Calculated properties

formula & symmetry & system & measured & theory & remark & result \\
\hline
GaIn$_{2}$P$_{2}$As(100) surface & Imm2 & thickness t = 4.2 Å & - & PBE & - & ionization potential 5.34 eV \\
Zn$_{2}$MgO$_{3}$ & R3 & Al dopant on a Zn site (site 2 of 2), 1/8 substitution & - & r2SCAN & - & lattice constant a 5.637 Å; lattice constant c 15.51 Å; mean distance from the doped site to its 4 nearest neighbours 1.795 Å; change in volume per atom 0.090 % \\
Ta$_{2}$ZrC$_{3}$ & Immm & - & - & PBE & - & density of states within about 0.4 eV of the Fermi level 0.287 states/eV per atom \\
copper & - & - & volume = 11.50 Å³/atom (diffraction) & MEAM (force field) & - & volume 11.8 Å³/atom \\
ordered Ta$_{0.5}$Nb$_{0.5}$As$_{0.5}$P$_{0.5}$(010) surface & Imm2 & thickness t = 5.1 Å & - & r2SCAN & - & density of states within about 0.2 eV of the Fermi level 0.806 states/eV per atom \\
sodium tetraselenophosphate & P$\bar{4}$2$_{1}$c & - & - & PBE & - & volume 25.2 Å³/atom \\
aluminum oxyfluoride & Pmmn & freestanding sheet, number of layers: 3 & - & PBEsol+D3(BJ) & - & calculated band gap 5.50 eV \\
In$_{2}$HgTe$_{4}$ & C2 & - & In2HgTe4 (phase not stated): band gap = 0.86 eV (298 K) & PBE+D3(BJ) & - & calculated band gap 0.57 eV \\
Al13Os4 & P-1 & neutral Os-on-Al antisite (site 5 of 7), 34-atom cell, Os-rich & - & PET-OMAD-S (machine-learned potential) & - & formation energy 0.73 eV \\
nickel gallium sulfide & P$\bar{3}$m1 & freestanding sheet, 1-layer-thick film & bulk NiGa2S4 (trigonal layered, P-3m1): optical gap = 1.5 eV (single crystal, reflectance with Kramers-Kronig analysis) & r2SCAN & not the ground state & calculated band gap 1.16 eV \\
zinc blende Si$_{0.5}$Ge$_{0.5}$ & - & - & - & LDA & - & highest zone-centre vibration of the computed cell 416.5 cm⁻¹; energy of mixing from Ge and Si in the Fd-3m structure 20.60 meV/atom \\
Mo$_{2}$W(001) surface & Fmmm & thickness t = 20.2 Å & - & PBE & - & mean distance to the nearest neighbour 2.711 Å; distance between the film's outermost nuclei 17.78 Å; shortest distance between two atoms 2.670 Å \\
In$_{3}$P$_{2}$As(100) surface & Imm2 & thickness t = 6.3 Å & - & HSE06@PBE & - & calculated smallest direct gap 1.528 eV \\
cupric oxide & P4$_{2}$/mmc & P dopant on an O site, 1/16 substitution & - & MACE-MPA-0 (machine-learned potential) & - & substitution energy 2.21 eV \\
ordered Rb$_{0.5}$K$_{0.5}$Br$_{0.5}$I$_{0.5}$(110) surface & P4/mmm & thickness t = 10.6 Å & - & PBE+D3(BJ) & - & ionization potential 5.73 eV \\
NaLiNb2O6 & R3 & neutral Nb-on-Na antisite, 40-atom cell, from the pure elements & - & PBEsol & - & formation energy 1.88 eV \\
Sn2SiGeO8 & Immm & - & - & PBE & - & formation energy -1.79 eV/atom \\
ordered Zr$_{0.75}$Ti$_{0.25}$C & Pm$\bar{3}$m & neutral Zr vacancy, 32-atom supercell & - & rev-vdW-DF2 & - & density of states within about 0.4 eV of the Fermi level 0.268 states/eV per atom \\
HfSnO$_{3}$ & R$\bar{3}$ & - & - & PBE & - & calculated band gap 2.39 eV \\
SnMgSb$_{2}$ & R3m & neutral Mg vacancy, 28 atoms per supercell, pure elements as reference & - & PBEsol & - & formation energy 1.61 eV \\
ordered Hf$_{0.25}$Zr$_{0.25}$Ti$_{0.5}$SiGe & P2 & - & - & PET-OMat-S (machine-learned potential) & - & bulk modulus 118 GPa \\
NiSiAs & F$\bar{4}$3m & - & - & LDA & - & volume 14.5 Å³/atom \\
SiGe$_{2}$N$_{4}$ & P2$_{1}$/m & - & - & PBE0@PBE & - & calculated smallest direct gap 5.053 eV \\
Al2SbAs & P-4m2 & - & - & SCAN & - & formation energy -0.38 eV/atom \\
ordered Ge$_{0.25}$Si$_{1.75}$C & P3m1 & - & - & rev-vdW-DF2 & - & lattice constant a 3.219 Å; lattice constant c 17.38 Å \\
fluorite-type CoSi2 & Fm-3m & (111) surface, 9.2 Å film & CoSi2 (Fm-3m): work function = 4.4 eV & PBE & - & work function 5.07 eV \\
NiPtGeSi & P2$_{1}$/m & - & - & PET-OMat-S (machine-learned potential) & - & bulk modulus 147 GPa \\
NdLaH$_{6}$ & R$\bar{3}$m & Sr dopant on a Nd site, 1/4 substitution & - & LDA & - & lattice constant a 3.807 Å; lattice constant c 18.63 Å; mean distance from the doped site to its 8 nearest neighbours 2.391 Å; change in volume per atom 1.192 % \\
wurtzite indium antimonide(11$\bar{2}$0) surface & - & thickness t = 9.4 Å & bulk InSb (sphalerite, F-43m): band gap = 0.17 eV (300 K, direct) & PBE & - & calculated band gap 0.97 eV \\
indium monosulfide & - & freestanding sheet & - & HSEsol & - & calculated band gap 2.80 eV \\
gallium phosphide & R$\bar{3}$m & neutral Li interstitial, supercell of 28 atoms, under gallium-rich conditions & - & r2SCAN & doubtful: it includes the strain energy of another functional's geometry & formation energy 0.51 eV \\
Ag$_{2}$Mo$_{3}$(100) surface & C2/m & thickness t = 13.6 Å & - & r2SCAN & - & mean distance to the nearest neighbour 2.522 Å; distance between the film's outermost nuclei 11.55 Å; shortest distance between two atoms 2.370 Å \\